Calculated properties

Formula & Symmetry & Case & Method & Result & experimental value \\
\hline
As$_{2}$Se$_{3}$ (arsenic triselenide) & C2/m, monoclinic & uniaxial strain ∥ [010]: +2% & r2SCAN+D3(BJ) & mean atomic volume 24.1 Å³/atom & unstrained As2Se3 (C2/m): volume = 23.13 Å³/atom (diffraction) \\
Sr$_{3}$CdO$_{4}$ & Pm$\bar{3}$m, cubic & - & PBEsol+U & modulus of rigidity (Hill average) 59.14 GPa; Hill Young's modulus E$_{H}$ 148.4 GPa; stiffness matrix element C11 193.7 GPa; stiffness matrix element C12 54.71 GPa; stiffness matrix element C44 53.08 GPa & - \\
RhCo3Al4 & P4/mmm & - & DFT (r2SCAN) & D(E) averaged from about 0.2 eV below to about 0.2 eV above E$_{F}$ 0.434 states/eV per atom & - \\
AsS2 & P21 & - & r2SCAN+D3(BJ) & mean atomic volume 22.6 Å³/atom & - \\
NbMo2Ru3 & P-6m2 & - & SCAN & D(E) averaged from about 0.2 eV below to about 0.2 eV above E$_{F}$ 0.923 states/eV per atom & - \\
CsLaIn2Cl6 & R3 & - & DFT-PBEsol & mean atomic volume 36.3 Å³/atom & - \\
BaSrPb$_{2}$Se$_{4}$ & P2/m, monoclinic & - & PET-MAD-S 1.6 (machine-learned potential) & lowest q = 0 optical phonon frequency ν$_{opt}$ (minus sign if imaginary) 31.85 cm-1 & - \\
C$_{26}$H$_{12}$F$_{6}$P$_{2}$S$_{4}$ & P$\bar{1}$, triclinic & - & PET-MAD-S 1.6+D3(BJ) (machine-learned potential) & lowest q = 0 optical phonon frequency ν$_{opt}$ (minus sign if imaginary) 18.31 cm-1 & - \\
Ta$_{2}$TiSiC$_{4}$ & P3m1, trigonal & - & DFT-PBEsol & D(E) averaged from about 0.2 eV below to about 0.2 eV above E$_{F}$ 0.456 states/eV per atom; modulus of rigidity (Hill average) 60.66 GPa; Hill Young's modulus E$_{H}$ 165.3 GPa; stiffness matrix element C11 307.6 GPa; stiffness matrix element C12 136.2 GPa; stiffness matrix element C13 172.1 GPa & - \\
Ti$_{2}$Ag$_{3}$Al$_{3}$ & Pmmm, orthorhombic & - & MACE-MPA-0 (machine-learned potential) & mean atomic volume 16.5 Å³/atom & - \\
NbCoSe$_{2}$ & P$\bar{4}$m2, tetragonal & biaxial ε$_{∥}$ = +3.6%, (001) plane & rVV10 & lattice parameter along the a axis 3.917 angstrom; c-axis lattice parameter 5.841 angstrom; density 5.740 g/cm3; average nearest-neighbour interatomic distance 2.549 angstrom; shortest Se nearest-neighbour distance 2.549 angstrom; longest Se–X distance (X = first-shell neighbor) 2.549 angstrom & - \\
NbMoCo$_{3}$Al$_{3}$ & Pmm2, orthorhombic & - & DFT (r2SCAN) & mean atomic volume 13.7 Å³/atom & - \\
YSn2 & I41/amd & - & r2SCAN+SOC & mean atomic volume 28.5 Å³/atom & - \\
Sc$_{2}$CdGeO$_{5}$ & P3m1, trigonal & at the lattice parameters of Sc$_{2}$ZnGeO$_{5}$ & hybrid DFT (HSE06) & theoretical smallest valence-to-conduction band gap at the same k-point 3.129 eV; 50th-percentile optical transition energy 7.367 eV & - \\
NbIrGa$_{5}$ & P4/mmm, tetragonal & - & DFT (r2SCAN) & lattice parameter along the a axis 4.207 angstrom; c-axis lattice parameter 6.464 angstrom; density 9.197 g/cm3; average nearest-neighbour interatomic distance 2.598 angstrom; shortest Ga nearest-neighbour distance 2.517 angstrom; longest Ga–X distance (X = first-shell neighbor) 2.975 angstrom & - \\
InCrO$_{2}$ & C2/m, monoclinic & biaxial ε$_{∥}$ = -0.75%, (010) plane & DFT-PBEsol & mean atomic volume 12.3 Å³/atom & - \\